First-principles data

Within rev-vdW-DF2, Au<sub>4</sub>V in C2/m ((100)-plane biaxial strain: +3%) is found to have an electronic density of states near the Fermi level (within about 0.4 eV) of 0.790 states/eV per atom and a maximum atom-resolved spin moment of 2.097 μB. In the lab, unstrained Au4V (I4/m) shows an ordered moment of 1 μB (for V, pulsed-field magnetization).
SnYZn in P6<sub>3</sub>/mmc was studied in hybrid DFT (HSE06), where its electronic density of states near the Fermi level (within about 0.4 eV) equals 0.146 states/eV per atom.
Within r2SCAN+rVV10, AsB<sub>4</sub>Ga<sub>2</sub>N<sub>5</sub> in P3m1 is found to have an electronic density of states near the Fermi level (within about 0.4 eV) of 0.119 states/eV per atom.
Te<sub>8</sub>V<sub>5</sub> in C2/m was studied in DFT-PBEsol, where its electronic density of states near the Fermi level (within about 0.4 eV) equals 0.766 states/eV per atom, its spin polarization P close to the Fermi level equals 33.71 % and its maximum atom-resolved spin moment equals 1.632 μB.
CoP<sub>2</sub> (cobalt diphosphide) in Pa-3 was studied in WC, where its electronic density of states near the Fermi level (within about 0.4 eV) equals 0.783 states/eV per atom.
Co<sub>2</sub>Si<sub>2</sub>U in Fmmm was studied in optB86b-vdW+SOC, where its electronic density of states near the Fermi level (within about 0.4 eV) equals 1.551 states/eV per atom, its maximum atom-resolved spin moment equals 1.034 μB and its maximum magnitude of the site-projected orbital moment equals 1.519 μB.
Within optB86b-vdW, Al<sub>12</sub>Cr in Im-3 (cell parameters taken from CrPd<sub>12</sub>) is found to have an electronic density of states near the Fermi level (within about 0.4 eV) of 0.381 states/eV per atom.
Within r2SCAN-L, FeNi<sub>2</sub>Pt<sub>3</sub> in P-1 (C2/m ordering) is found to have an electronic density of states near the Fermi level (within about 0.4 eV) of 0.981 states/eV per atom, a spin polarization P close to the Fermi level of -50.90 % and a maximum atom-resolved spin moment of 3.080 μB.
ordered Sn<sub>2</sub>CdS<sub>1.5</sub>Te<sub>1.5</sub> in P3m1 (cell parameters taken from Sn<sub>4</sub>Ge<sub>2</sub>S<sub>3</sub>Te<sub>3</sub>) was studied in mBEEF, where its electronic density of states near the Fermi level (within about 0.4 eV) equals 0.123 states/eV per atom.
Within r2SCAN+rVV10, TiMoSeTe3 in P-6m2 (on the lattice of NbMoSeTe3) is found to have an electronic density of states near the Fermi level (within about 0.4 eV) of 0.438 states/eV per atom.
AlMnO<sub>8</sub>Sb<sub>2</sub> in Cmmm (cell parameters taken from CrMnSb<sub>2</sub>O<sub>8</sub>) was studied in DFT-PBEsol, where its electronic density of states near the Fermi level (within about 0.4 eV) equals 0.189 states/eV per atom, its spin polarization P close to the Fermi level equals 75.57 % and its maximum atom-resolved spin moment equals 3.569 μB.
Within DFT-PBEsol, Ba<sub>3</sub>CdGa<sub>3</sub>Sr<sub>3</sub>Zn<sub>2</sub> in Imm2 is found to have an electronic density of states near the Fermi level (within about 0.4 eV) of 0.704 states/eV per atom.